DFT results

orthorhombic CuO2Sr, (001) slab, film thickness 5.9 Å; PBE+D3(BJ); density of states within about 0.2 eV of the Fermi level: 0.722 states/eV per atom
Hf2VCN2 (Imm2), (010) surface, 4.4 Å film; GGA-PBEsol (remark: not the ground state; doubtful); density of states within about 0.2 eV of the Fermi level: 0.577 states/eV per atom
Co3Pd (Imm2), (100) surface, 7.7 Å film; r²SCAN; density of states within about 0.2 eV of the Fermi level: 0.733 states/eV per atom; spin polarisation near the Fermi level: -73.88 %; largest spin moment on one atom: 2.109 μB
bcc chromium, (111) slab, film thickness 8.9 Å; WC; density of states within about 0.2 eV of the Fermi level: 0.927 states/eV per atom
NbO4W, (100)-oriented slab, thickness ≈ 10 Å, indexed as {110} in the underlying tetragonal cell; PBEsol+D3(BJ)-ATM+SOC; density of states within about 0.2 eV of the Fermi level: 0.464 states/eV per atom
PtCuAl3 (P3m1), (11-20) surface, 4.2 Å film; GGA-PBE; density of states within about 0.2 eV of the Fermi level: 0.450 states/eV per atom
GePdPtSi (No. 31), (100) slab, film thickness 5.4 Å; GGA-PBEsol; density of states within about 0.2 eV of the Fermi level: 0.482 states/eV per atom
B33 NiTi (No. 63); LDA; density of states within about 0.2 eV of the Fermi level: 0.689 states/eV per atom
Ni2GeSi, (100) film, about 9 Å thick, with Pt for the outermost Ge; RPBE; density of states within about 0.2 eV of the Fermi level: 0.496 states/eV per atom
C1b MnPtSb, (110) slab, film thickness 4.3 Å; GGA-PBE; density of states within about 0.2 eV of the Fermi level: 0.699 states/eV per atom; spin polarisation near the Fermi level: 44.16 %; largest spin moment on one atom: 4.432 μB
aluminum antimonide (No. 63), (110) slab, film thickness 4.2 Å; LDA (remark: doubtful); density of states within about 0.2 eV of the Fermi level: 0.158 states/eV per atom
CdNa (No. 59), (010) slab, film thickness 5.2 Å; GGA-PBEsol (remark: doubtful); density of states within about 0.2 eV of the Fermi level: 0.498 states/eV per atom
CNTi2 (No. 123); GGA-PBE; density of states within about 0.2 eV of the Fermi level: 0.309 states/eV per atom; mean Fermi velocity: 6.075 10⁵ m/s
TiNbCu2 (P2/m); r²SCAN; density of states within about 0.2 eV of the Fermi level: 0.772 states/eV per atom
CHfTi (No. 160); LDA; density of states within about 0.2 eV of the Fermi level: 0.564 states/eV per atom; mean Fermi velocity: 3.291 10⁵ m/s
L10 FeNi (No. 123); r²SCAN; density of states within about 0.2 eV of the Fermi level: 0.552 states/eV per atom; mean Fermi velocity: 5.511 10⁵ m/s; spin polarisation near the Fermi level: -52.04 %; largest spin moment on one atom: 2.881 μB; vs experiment: FeNi (alloy, Fm-3m): ordered moment = 2.6 μB (for Fe, neutron diffuse scattering)
rock salt hafnium carbide, (001) slab, film thickness 11.6 Å; GGA-PBEsol; density of states within about 0.2 eV of the Fermi level: 0.147 states/eV per atom
D019 Fe3Ga, (0001) slab, film thickness 8.2 Å; GGA-PBE; density of states within about 0.2 eV of the Fermi level: 0.818 states/eV per atom; spin polarisation near the Fermi level: -38.41 %; largest spin moment on one atom: 2.456 μB
hcp Pd (P63/mmc); GGA-PBEsol; density of states within about 0.2 eV of the Fermi level: 2.310 states/eV per atom; mean Fermi velocity: 2.503 10⁵ m/s
B2CoNi (No. 38), (010) slab, film thickness 8.6 Å; r²SCAN; density of states within about 0.2 eV of the Fermi level: 0.468 states/eV per atom
titanium nitride, (001) slab, film thickness 8.4 Å; GGA-PBE; density of states within about 0.2 eV of the Fermi level: 0.522 states/eV per atom
FeGeMn2 (No. 40); GGA-PBE; density of states within about 0.2 eV of the Fermi level: 0.770 states/eV per atom; spin polarisation near the Fermi level: 12.74 %; largest spin moment on one atom: 1.705 μB
Si2TiZr (No. 11), (010) slab, film thickness 7.4 Å; GGA-PBE; density of states within about 0.2 eV of the Fermi level: 0.587 states/eV per atom
MnP-type iridium monosilicide (No. 62), (001) slab, film thickness 9.4 Å; GGA-PBE; density of states within about 0.2 eV of the Fermi level: 0.539 states/eV per atom